Task: estimate the PET-OMat-S+D3(BJ) (machine-learned potential) result for monoclinic Ga2 S1 Se1 [Cm].
Answer: atomic volume 23.0 A^3/atom

Task: estimate the LDA result for ilmenite-type cadmium titanate (biaxial ε<sub>∥</sub> = -2%, (0001) plane).
Answer: atomic volume 11.2 A^3/atom
As measured, unstrained CdTiO3 (R-3) has a volume of 11.85 Å³/atom (diffraction).

Task: estimate the PET-MAD-S 1.6 (machine-learned potential) result for hexagonal Al1 In1 N2 [P-6m2].
Answer: atomic volume 12.5 A^3/atom

Q: What does r2SCAN give for monoclinic Nb1 O8 W3 [P2/m]?
A: The atomic volume is 11.2 A^3/atom.

Task: estimate the SevenNet-0 (machine-learned potential) result for orthorhombic Bi1 O6 Pb2 Ta1 [Amm2] (biaxial ε<sub>∥</sub> = +0.8%, (001) plane).
Answer: atomic volume 17.8 A^3/atom

Q: What does PET-MAD-S 1.6 (machine-learned potential) give for tetragonal Al3 In1 Sb4 [P-4m2]?
A: The atomic volume is 30.8 A^3/atom.

Task: estimate the PBEsol+U result for rhombohedral Cd1 S2 Zn1 [R3m].
Answer: atomic volume 22.0 A^3/atom

Task: estimate the PBE result for hexagonal Rh3 W1 [P6<sub>3</sub>/mmc].
Answer: atomic volume 14.4 A^3/atom
When it is measured, the volume is 14.00 Å³/atom (diffraction).

Task: estimate the PBEsol result for rhombohedral Al1 Ga1 Sb2 [R3m] (biaxial ε<sub>∥</sub> = +1.2%, (0001) plane).
Answer: atomic volume 29.5 A^3/atom

Task: estimate the SevenNet-l3i5 (machine-learned potential) result for Cd2SSe [P3m1] (at 1 GPa).
Answer: atomic volume 27.5 A^3/atom

Q: What does PBEsol give for orthorhombic Ba1 Ca1 O6 Ti2 [Imm2] (biaxial ε<sub>∥</sub> = -1%, (001) plane)?
A: The atomic volume is 12.1 A^3/atom.

Q: What does PBE give for rhombohedral Bi1 Na2 O6 Sb1 [R3]?
A: The atomic volume is 14.4 A^3/atom.

Q: What does PBE give for tetragonal Na2 O1 Sb2 Ti2 [I4/mmm] (biaxial ε<sub>∥</sub> = +1.2%, (001) plane)?
A: The atomic volume is 21.0 A^3/atom.
In experiments on unstrained Na2 O1 Sb2 Ti2 (I4/mmm), the volume is 20.40 Å³/atom (diffraction).

Q: What does Stillinger-Weber (force field) give for Cd6S3Se2Te [P3m1]?
A: The atomic volume is 27.1 A^3/atom.

Q: What does PET-OMAD-S (machine-learned potential) give for Ba2TiSnO6 [P4/mmm] (-1% biaxial strain in the (001) plane)?
A: The atomic volume is 13.1 A^3/atom.

Task: estimate the LDA result for monoclinic As2 Ga3 P1 [Cc].
Answer: atomic volume 21.5 A^3/atom

Task: estimate the LDA result for orthorhombic In1 Ni2 Sb1 [Pmn2<sub>1</sub>] (ε_[001] = -1.5%, uniaxial).
Answer: atomic volume 15.6 A^3/atom

Task: estimate the PBEsol result for tetragonal K1 Ni2 Se2 [I4/mmm] (biaxial ε<sub>∥</sub> = +2%, (001) plane).
Answer: atomic volume 19.4 A^3/atom
In the lab, unstrained K1 Ni2 Se2 (I4/mmm) shows a volume of 20.49 Å³/atom (diffraction).

Q: What does PBEsol give for cubic As4 Sn3 [I-43d] (20 GPa)?
A: The atomic volume is 18.4 A^3/atom.

Task: estimate the MEAM (force field) result for MnFeCoNi [Pmm2].
Answer: atomic volume 11.5 A^3/atom

Task: estimate the GFN1-xTB (tight binding) result for tetragonal Si5 Sn1 [I-4m2] (ε_[100] = -2.4%, uniaxial).
Answer: atomic volume 23.1 A^3/atom

Q: What does PBE give for orthorhombic Hf1 O8 Zr3 [C222] (biaxial ε<sub>∥</sub> = +0.75%, (001) plane)?
A: The atomic volume is 14.6 A^3/atom.

Task: estimate the PET-MAD-S 1.6 (machine-learned potential) result for hexagonal MoB<sub>2</sub> (molybdenum diboride) [P6<sub>3</sub>/mmc] (ε_[1-100] = +2.25%, uniaxial).
Answer: atomic volume 9.3 A^3/atom
As measured, unstrained MoB2 (P6/mmm) has a volume of 8.27 Å³/atom (diffraction).

Q: What does r²SCAN+D3(BJ)-ATM give for trigonal Bi3 S1 Te2 [P-3m1]?
A: The atomic volume is 32.5 A^3/atom.